First-principles data

## Y2PtTe (R3m, No. 160)
HSE12 results
theoretical band gap: 0.00 eV

## GaGeSb (R-3m, No. 166)
optPBE-vdW results
theoretical band gap: 0.00 eV

## tellurium(VI) oxide (TeO3) (R-3c, No. 167), ε_biax = -4.5% in the (11-20) plane
HSE06 results
theoretical band gap: 3.42 eV
experiment: unstrained TeO3 (VF3-type rhombohedral (phase I, beta-TeO3), R-3c): band gap 3.25 eV (powder)

## NbMn4Cd (F-43m, No. 216), with the lattice vectors of NbMn4In
HSE06 results
theoretical band gap: 0.00 eV